Computed values

crystal, space group, system, functional, remark, result, measured
9R-zinc monosulfide, -, -, GGA-PBEsol, -, mean atomic volume 19.2 Å³/atom, "ZnS (4-layer polytype, P63mc): volume 19.81 Å³/atom (diffraction)"
Cd3MgS3Se, Pmmm, "ε_biax = +1.5% in the (100) plane, all other strains zero", HSE, -, "calculated lowest direct band-gap energy E_dir 0.977 eV; strain energy 4.247 meV per atom; average in-plane normal stress (+ tensile, − compressive) 2.528 GPa", -
La2O6SnSr, R3, "R3 ordered phase, 62% dissimilar pairs", r²SCAN, doubtful: a label or description may not fit the structure that was computed, mean atomic volume 15.8 Å³/atom, -
BaBiNaO6Ti, F-43m, biaxially strained by -1% in the (001) plane, r²SCAN, doubtful, directional harmonic mean hole mass ⟨1/mh*⟩⁻¹ 1.319 mₑ, -
As3BiSe6, P21/m, biaxially strained by +0.75% in the (001) plane, HSE, -, mean atomic volume 26.9 Å³/atom, -
Ag2AlCl6Na, R3, at a pressure of 6 GPa, GGA-PBEsol, -, θD from elastic constants 238.8 K, -
Hf7O16Pb2, R-3, applied [1-100]–[0001] shear of +5.4%, HSE, -, calculated lowest direct band-gap energy E_dir 4.823 eV; strain energy 11.42 meV per atom; τ_shear 5.408 GPa, -
Sn2BiGaSe2S3, Cm, -, GGA-PBEsol, -, mean atomic volume 25.5 Å³/atom, -